[HSE06] Mg3N4W (space group #31): calculated lowest direct bandgap = 4.98 eV, calculated band gap with SOC = 4.81 eV
[HSE06] OS2Y2 (space group #14): calculated lowest direct bandgap = 3.67 eV, calculated band gap with SOC = 3.55 eV
[HSE06] Ca5Ga2As6 (space group Pbam): calculated lowest direct bandgap = 0.70 eV, calculated band gap with SOC = 0.69 eV
[HSE06] In2O7Ti2 (space group #12): calculated lowest direct bandgap = 4.93 eV, calculated band gap with SOC = 4.90 eV
[HSE06+D3] Al5As3S3 (space group #25): calculated lowest direct bandgap = 2.15 eV, calculated band gap with SOC = 2.14 eV, density = 3.14 g cm⁻³, energy relative to the most stable decomposition products = 60 meV per atom
[HSE06] InS2Tl-III: calculated lowest direct bandgap = 2.01 eV, calculated band gap with SOC = 0.75 eV; vs observed: InS2Tl (layered, C2/c): smallest direct gap = 2.58 eV (10 K, absorption and reflection spectroscopy), band gap = 2.28 eV (fundamental absorption edge)
[HSE06] PbSe (space group #63): calculated lowest direct bandgap = 1.33 eV; vs observed: PbSe (rocksalt, Fm-3m): smallest direct gap = 0.29 eV (300 K, direct)
[HSE06] SbSe2 (space group #12): calculated lowest direct bandgap = 1.12 eV
[HSE06] Cd2Hg2Te5Zn (space group #5): calculated lowest direct bandgap = 0.94 eV, calculated band gap with SOC = 0.64 eV
[HSE06] Ba4Nb2O9 (space group #150): calculated lowest direct bandgap = 5.24 eV, calculated band gap with SOC = 5.18 eV
[HSE06] Bi17HfO36Y6 (space group #1): calculated lowest direct bandgap = 0.91 eV
[r²SCAN+rVV10] As4BeCdSn2 (space group #82): calculated lowest direct bandgap = 0.49 eV
[r2SCAN] AsCdPSi (space group #24): calculated lowest direct bandgap = 1.50 eV
[HSE06] S3Tl3Y (space group #11): calculated lowest direct bandgap = 2.27 eV
[HSE06] CaSm2Mo4O16 (space group C2/c) (remark: 4f levels left out): calculated lowest direct bandgap = 4.95 eV, calculated band gap with SOC = 4.94 eV
[HSE06] Cd3MnTe4 (space group #25): calculated lowest direct bandgap = 2.01 eV